DFT results

## TaNi₃Al₂ (P4/mmm)
r²SCAN results
density of states within about 0.4 eV of the Fermi level: 0.639 states/eV per atom

## TiNbFe₄ (101̄0) (P3̄m1), 4.0 Å film
PBEsol+SOC results
remark: doubtful
calculated band gap: 0.00 eV

## Cu₂ZnI₄ (1 0 1) (I4̄2m), 21.3 Å film
HSE results
calculated smallest direct gap: 3.233 eV
experimental value: Cu2ZnI4 (I-42m): band gap 3.1 eV (film, optical absorption)

## ordered In₀.₃₇₅Ga₀.₁₂₅Al₀.₅P (Pm), neutral V_P defect (site 2 of 8), 32-atom cell, from the pure elements
GGA-PBEsol results
remark: doubtful
defect formation energy: 3.54 eV